Computed values

In the lab, RuHf (Pm-3m) shows a formation enthalpy of -184 kJ/mol (by calorimetry). When CsCl-type RuHf is calculated with PET-OMAD-S (machine-learned potential), the E_f is -0.78 eV per atom.
We ran DFT (r2SCAN) on WMo5 (P2/m) and found that its near-Fermi-level density of states (DOS, window half-width ≈ 0.2 eV) is 0.531 states/eV per atom.
When a freestanding sheet of monoclinic SnTaSe₄ (P2/m, no. 10) (1L) is calculated with rev-vdW-DF2, the E_vac − E_F is 5.57 eV.
When a Nb_Ta center (site 2 of 3) in monoclinic Ta₂HfC₃ (P2/m, no. 10) (12.5% Nb doping) is calculated with DFT (r2SCAN), the near-Fermi-level density of states (DOS, window half-width ≈ 0.4 eV) is 0.276 states/eV per atom.
As measured, bulk Cu3SbSe4 (I-42m) has a band gap of 0.31 eV (298 K). When the famatinite-type Cu₃SbSe₄(100) surface (11.5 Å thin film) is calculated with DFT (r2SCAN), the theoretical band gap E_g is 0.00 eV.
When a Sb_Si center in 3C-SiC (1 out of 27) is calculated with DFT-LDA, the unit cell dimension a is 4.362 Å, the doped-site bond distance d_avg, averaged over the 4 nearest neighbours is 2.056 Å and the change in cell volume per atom is 1.563 %.
When the (11-20) surface of delafossite CuRhO2 (R-3m) (4.6 Å film) is calculated with PW91, the IP is 4.50 eV.
Experiment gives InCuSe2 (I-42d) a volume of 24.26 Å³/atom (diffraction). When α-InCuSe₂ is calculated with DFT (PBEsol), the cell volume per atom is 24.1 Å^3/atom.
When Sr substituting for K in KNaSe (F-43m) (25% Sr) is calculated with DFT (PBE), the unit cell dimension a is 7.443 Å, the doped-site bond distance d_avg, averaged over the 4 nearest neighbours is 3.013 Å and the change in cell volume per atom is 3.325 %.
When the tetragonal Zr₂CsAs₂(100) surface (I4/mmm, no. 139) (6.8 Å thin film) is calculated with DFT (PBEsol), the near-Fermi-level density of states (DOS, window half-width ≈ 0.2 eV) is 0.666 states/eV per atom.
When a freestanding sheet of rhombohedral GeSb₂Se₂Te₂ (R3m, no. 160) (1L) is calculated with hybrid DFT (HSE06) (remark: doubtful), the EA is 4.42 eV.
We ran r2SCAN+D3(BJ) on a sheet of InTe (R3m) (1 layer) and found that its CBM effective mass is 0.35 m_0.
When a neutral Sᵢ center in trigonal Hg₃Cd₃SSe₅ (P3m1, no. 156) (pure-element reservoirs, 36-atom supercell) is calculated with DFT (r2SCAN), the defect formation energy is 1.25 eV.
We ran DFT (PBE) on a neutral V_Au center in hexagonal Ag₃Au (P6̄m2, no. 187) (periodic cell with 36 atoms) and found that its near-Fermi-level density of states (DOS, window half-width ≈ 0.4 eV) is 0.298 states/eV per atom.
We ran PW91 on the (11-20) surface of Sn2GeSi (R3m) (4.2 Å film, hydrogen-capped) (remark: doubtful: it includes the strain energy of another functional's geometry) and found that its γ (relative to bulk and molecular H₂) is 0.193 J m-2.
We ran DFT (PBE) on Pb4SnSe5 (I4/mmm) and found that its C44 is 17.29 GPa, its Poisson's ratio from the Hill-averaged bulk and shear moduli is 0.256, its polycrystalline longitudinal sound velocity is 3.348 km s⁻¹, its S-wave velocity of the polycrystalline material is 1.917 km s⁻¹ and its Debye temperature from elastic wave velocities is 205.0 K.